Computed values

r²SCAN run on TaInSe₂ (P6̄m2, #187), face: (0 0 1) finished: surface energy of the most stable (001) termination = 0.18 J/m², work function Φ of the (001) surface (lowest-energy termination) = 5.42 eV
r²SCAN run on NaCl-type hafnium monocarbide finished: volumetric mass density = 12.66 g/cc, E_coh = 8.07 eV per atom, electronic density of states at the Fermi level N(EF) = 0.115 per eV per atom [measured: density 12.76 g/cm³ (cubic, theoretical density), cohesive energy 1510 kJ/mol (B1)]
BEEF-vdW run on AgCu₇ (Pmmm, #47) finished: volume per atom = 13.2 Å3/atom
r²SCAN+rVV10 run on ErSF (P4/nmm) finished: volume per atom = 15.4 Å3/atom [measured: volume 15.94 Å³/atom (diffraction)]
r²SCAN+D4 run on LiC₆O₅N₂H₅ (P2₁/m, #11) finished: E_f = -0.70 eV per atom
r²SCAN run on ordered Mg₀.₇₅Zn₀.₂₅Se (Pmn2₁, #31), (010) face finished: ionization potential = 6.40 eV
HSE run on InHgPSe (Pmn2₁, #31) finished: calculated bandgap energy = 0.72 eV
r²SCAN run on FeSi35C36 (P3m1) finished: E_f = -0.24 eV per atom